Calculated properties

* Sc4Al3N7 (R3m): HISS calculated smallest direct gap 3.169 eV
* SrIn2O4 (P21): HSE06 calculated smallest direct gap 2.978 eV; vs lab value: SrIn2O4 (orthorhombic, Pnma): band gap = 3.67 eV (powder, diffuse reflectance)
* stannite-type Cu2HgSiTe4: HSE06 calculated smallest direct gap 0.861 eV
* SrMgO2 (P4/nmm), lattice fixed to that of BaMgO2: vdW-DF3-opt2 calculated smallest direct gap 2.751 eV